According to DFT (PBE), cubic YPdZnAl (space group F-43m) (in the ScPdZnAl lattice) has a density of states N(E) averaged over approximately EF ± 0.2 eV of 0.370 states/eV per atom and a mean Fermi speed of 5.871 10⁵ m/s.
Experiment gives unstrained Ni (Fm-3m) an ordered moment of 0.6 μB (for Ni, reduced to saturation at 0 K). At the WC level, Ni (space group Fm-3m) (+1.5% biaxial strain in the (001) plane, other dimensions held) shows a density of states N(E) averaged over approximately EF ± 0.2 eV of 1.756 states/eV per atom, a mean Fermi speed of 2.739 10⁵ m/s, a spin polarisation of the electronic states near the Fermi level of -79.49 % and a largest local spin magnetic moment μ_spin of 0.696 μB.
According to DFT (PBE), cubic Mo2NiAl (space group Fm-3m) (at p = 6 GPa) has a density of states N(E) averaged over approximately EF ± 0.2 eV of 0.905 states/eV per atom and a mean Fermi speed of 3.197 10⁵ m/s.
According to DFT (PBEsol), orthorhombic NbMoN2 (space group Imm2) has a density of states N(E) averaged over approximately EF ± 0.2 eV of 0.359 states/eV per atom.
According to revPBE, trigonal RuCo2Si6 (space group P-3m1) has a density of states N(E) averaged over approximately EF ± 0.2 eV of 0.365 states/eV per atom.
According to SCAN, orthorhombic CaZn2Cu3 (space group Cmmm) (uniaxially strained by +1.5% along [100]) (remark: doubtful: the k-mesh, or the interpolation on it, may be too coarse) has a density of states N(E) averaged over approximately EF ± 0.2 eV of 0.428 states/eV per atom.
At the r2SCAN meta-GGA level, rhombohedral LiAc4HgGe2 (space group R-3m) (under uniaxial strain of +3% in the [0001] direction, other dimensions fixed) shows a density of states N(E) averaged over approximately EF ± 0.2 eV of 0.885 states/eV per atom.
At the r2SCAN meta-GGA level, hexagonal LaVSe2Te2 (space group P-6m2) shows a density of states N(E) averaged over approximately EF ± 0.2 eV of 0.441 states/eV per atom, a spin polarisation of the electronic states near the Fermi level of 86.56 % and a largest local spin magnetic moment μ_spin of 2.109 μB.